Simulation summary

| compound | symmetry | system | experiment | functional | remark | result |
|---|---|---|---|---|---|---|
| Ba4AsSe2I | P2/m | - | - | r2SCAN meta-GGA | without LO-TO splitting | maximum zone-center phonon frequency (no LO-TO splitting) 140 1/cm |
| GaYF$_{6}$ | No. 225 | under biaxial strain of -2% in the (001) plane | - | HSE06 hybrid DFT | - | calculated E$_{g}$ (direct) 9.190 eV |
| NiYSi$_{2}$ | No. 166 | - | - | DFT (PBEsol) | - | density of states N(E) averaged over approximately E$_{F}$ ± 0.2 eV 0.323 states/eV per atom; avg. Fermi velocity v$_{F}$ 6.136 10⁵ m/s; Drude plasma energy ħω_p averaged over directions 4.674 eV; free-carrier plasma energy in the ab plane 4.848 eV; intraband plasma energy for polarisation parallel to the c axis 4.306 eV; ⟨ρλ⟩ (orientational average) 14.66 10⁻¹⁶ Ω m² |
| MnPbF$_{6}$ | No. 166 | - | - | HSE06 hybrid DFT | - | magnetic moment per atom 0.38 Bohr magnetons per atom |
| GaTiO$_{3}$ | No. 148 | - | - | r2SCAN meta-GGA | - | calculated energy band gap 0.00 eV |
| IrNiRu | No. 107 | with the lattice vectors of RuNiCu | - | r2SCAN meta-GGA | - | intrinsic resistivity at 300 K 8.4 μΩ cm |
| Pb$_{5}$Hg$_{2}$S$_{4}$Se$_{3}$ | No. 160 | - | - | DFT (PBEsol) | - | volume 25.1 A^3/atom |
| Al$_{2}$Ni$_{3}$PdTi$_{2}$ | No. 115 | applied [001]–[100] shear of +1.5% | - | r2SCAN meta-GGA | - | softest optical mode frequency at q = 0 (negative if unstable) 70.70 1/cm |
| AlGa$_{3}$N$_{3}$Sb | No. 160 | - | - | r2SCAN+D3(BJ) | doubtful: it includes the strain energy of another functional's geometry | ΔE$_{f}$ -0.57 eV atom⁻¹ |
| Sn2TaNbO7 | Cm | +3% uniaxial strain along [001] | - | mBEEF | - | calculated energy band gap 2.01 eV |
| beryllium oxide (BeO) | No. 176 | - | BeO (P63mc): band gap = 10.6 eV | B1WC | - | calculated energy band gap 8.10 eV |
| Ru$_{3}$TaGe$_{2}$ | No. 123 | under uniaxial strain of +1.6% in the [001] direction, other dimensions fixed | - | r2SCAN meta-GGA | - | softest optical mode frequency at q = 0 (negative if unstable) 74.51 1/cm |
| PbNiRhCd | No. 216 | - | - | HISS | - | density of states N(E) averaged over approximately E$_{F}$ ± 0.2 eV 0.413 states/eV per atom; avg. Fermi velocity v$_{F}$ 8.305 10⁵ m/s |
| AlGaS$_{3}$ | No. 36 | - | - | rVV10 | - | VRH shear modulus G 23.47 GPa; Hill Young's modulus E$_{H}$ 60.02 GPa; Poisson's ratio (Hill) 0.279 |
| GaTlAg$_{2}$O$_{4}$ | No. 164 | - | - | r2SCAN meta-GGA | - | volume 13.9 A^3/atom |
| HgMg$_{6}$Se$_{3}$Te$_{4}$ | No. 160 | - | - | AM05 | - | volume 30.9 A^3/atom |
| wurtzite gallium phosphide | - | - | GaP (sphalerite, F-43m): Debye temperature = 446 K | DFT (PBEsol) | - | Debye temperature from elastic wave velocities 431.9 K |
| RbKZnSn | P21/m | +2.4% biaxial strain in the (001) plane | - | DD-r2SCANH | doubtful: the k-points may have missed a band edge, or a crossing of bands | calculated energy band gap 0.96 eV |
| LaN | P63/mmc | - | - | DFT (PBEsol) | - | calculated energy band gap 0.18 eV |
| Si$_{5}$C$_{3}$ | No. 121 | uniaxially strained by +1.5% along [001] | - | Tersoff (force field) | - | volume 12.6 A^3/atom |
| W$_{2}$TaCN$_{2}$ | No. 8 | - | - | SevenNet-0 (machine-learned potential) | - | volume 10.7 A^3/atom |
| V$_{3}$B$_{2}$ | No. 127 | - | volume = 10.02 Å³/atom (diffraction) | r2SCAN+D3(BJ)+SOC | - | volume 9.6 A^3/atom |
| AuCaSb | No. 186 | - | - | PET-OMAD-S (machine-learned potential) | - | elastic constant C$_{44}$ 36.46 GPa; Poisson's ratio (Hill) 0.290; v$_{L}$ (polycrystal) 3.463 km/s; S-wave velocity of the polycrystalline material 1.883 km/s; Debye temperature from elastic wave velocities 217.8 K |
| TaGaSeCl4 | C2 | - | - | r2SCAN+SOC | - | ΔE$_{f}$ -1.18 eV atom⁻¹ |